DFT results

BaSnS$_{3}$ (C2/m, no. 12); HSE; calculated energy band gap: 1.6 eV
SrY$_{2}$O$_{4}$ (Cmcm, no. 63), at the lattice parameters of SrSc$_{2}$O$_{4}$; HSE; calculated energy band gap: 4.6 eV [experiment: unstrained SrY2O4 (Pnma): band gap 6.1 eV (vacuum-ultraviolet reflectance)]